Simulation summary

Within PET-OMat-S (machine-learned potential), Hf2ZrMoC4 (space group Pmmm) is found to have an E_f of -0.72 eV atom⁻¹.
scheelite-type calcium molybdate (space group I41/a) (+1% isotropic strain within the (110) plane) was studied in MGGAC, where its theoretical lowest direct band-gap energy E_dir equals 4.130 eV. Experiment gives unstrained CaMoO4 (I41/a) a band gap of 4.76 eV (single crystal, optical absorption edge).